When Al1 As1 Ga3 N3 (Pm) is calculated with r2SCAN meta-GGA, the cell volume per atom is 13.6 Å^3/atom.
When Mo1 O6 Si2 (C2/c) is calculated with PET-MAD-S 1.6 (machine-learned potential), the cell volume per atom is 11.4 Å^3/atom.
We ran r2SCAN+D3(BJ)-ATM on the lanthanum indium germanide La2InGe (Amm2) and found that its cell volume per atom is 29.6 Å^3/atom.
We ran r2SCAN meta-GGA on Ba2Ag3PdZn4 (C222) and found that its cell volume per atom is 22.6 Å^3/atom.
We ran DFT (PBEsol) on In1 Mn1 Mo1 O6 Sc1 (R3) and found that its cell volume per atom is 11.6 Å^3/atom.
When Tl2SeSO4F2 (Pm) is calculated with r2SCAN meta-GGA, the cell volume per atom is 19.3 Å^3/atom.
We ran PET-MAD-S 1.6 (machine-learned potential) on Au1 Ca1 Ga1 Mg1 Zn1 (C2) and found that its cell volume per atom is 20.7 Å^3/atom.
We ran r2SCAN meta-GGA on B1 C3 Fe6 Ho2 (P-6m2) (remark: doubtful: it relaxed to a cell whose proportions differ from the given one's by over 8%) and found that its cell volume per atom is 10.5 Å^3/atom.
When Ag2 Cd1 S2 Se2 Sn1 (P1) is calculated with HSE06 hybrid DFT, the cell volume per atom is 26.5 Å^3/atom.
When the cobalt molybdenum arsenide CoMoAs2 (P6_3/mmc) is calculated with r2SCAN meta-GGA, the cell volume per atom is 14.8 Å^3/atom.
We ran PET-OMat-S (machine-learned potential) on BaIrGa2 intermetallic (R-3m) and found that its cell volume per atom is 24.2 Å^3/atom.
Experimentally, PtS2 (P-3m1) has a volume of 18.26 Å³/atom (diffraction). We ran rVV10 on 1T-PtS2 and found that its cell volume per atom is 19.1 Å^3/atom.
When the titanium vanadium carbide Ti2VC3 (I4/mmm) is calculated with DFT (PBEsol), the cell volume per atom is 9.5 Å^3/atom.
When Ce4 Cl4 Se3 Te1 (I4mm) is calculated with SevenNet-l3i5 (machine-learned potential), the cell volume per atom is 25.4 Å^3/atom.
When ScAg3As2O8 (C2/m) is calculated with HSE06 hybrid DFT, the cell volume per atom is 13.6 Å^3/atom.
When the titanium vanadium oxide TiVO4 (I-4m2) is calculated with DFT (PBEsol), the cell volume per atom is 11.0 Å^3/atom.
When Mg2RhIn intermetallic (Cmcm) is calculated with AM05, the cell volume per atom is 17.5 Å^3/atom.
We ran DFT (PBEsol) on ZrRh2 intermetallic (Pnma) and found that its cell volume per atom is 15.7 Å^3/atom.
When Au4 Bi1 K8 P2 Sb1 (Imm2) is calculated with r2SCAN meta-GGA, the cell volume per atom is 31.7 Å^3/atom.
We ran SevenNet-l3i5 (machine-learned potential) on the lanthanum gold arsenide LaAuAs (P6_3/mmc) (remark: doubtful: it relaxed to a cell whose proportions differ from the given one's by over 8%) and found that its cell volume per atom is 24.0 Å^3/atom.
When WPt8 (I4/mmm) is calculated with r2SCAN meta-GGA, the cell volume per atom is 15.3 Å^3/atom.
We ran PET-OMAD-S (machine-learned potential) on the lithium barium arsenide Li2BaAs2 (I4/mmm) and found that its cell volume per atom is 21.4 Å^3/atom.
We ran AM05 on the potassium rubidium cadmium fluoride KRbCd2F6 (Fm-3m) and found that its cell volume per atom is 17.5 Å^3/atom.
We ran r2SCAN meta-GGA on MgNi4P2 (R-3m) and found that its cell volume per atom is 12.5 Å^3/atom.
We ran DFT-LDA on GaO (Immm) and found that its cell volume per atom is 13.3 Å^3/atom.
We ran DFT (PBEsol) on V4Mo intermetallic (R-3m) and found that its cell volume per atom is 13.4 Å^3/atom.
As measured, Ni3S2 (R32) has a volume of 13.60 Å³/atom (diffraction). We ran DFT (PBEsol) on rhombohedral Ni3S2 and found that its cell volume per atom is 12.9 Å^3/atom.
We ran PET-OMat-S (machine-learned potential) on InAl2NAs2 (P3m1) and found that its cell volume per atom is 20.7 Å^3/atom.
We ran DFT (PBEsol) on B4Si4Ge4AsP3 (P-4) and found that its cell volume per atom is 16.1 Å^3/atom.
When Cs1 I2 K1 O6 (Pm) is calculated with DFT (PBEsol), the cell volume per atom is 18.3 Å^3/atom.
When K2PdF4 (C2/m) is calculated with CHGNet 0.3.0+D3(BJ) (machine-learned potential), the cell volume per atom is 17.5 Å^3/atom.
When La4InGa3O12 (P-1) is calculated with DFT (PBEsol), the cell volume per atom is 12.4 Å^3/atom.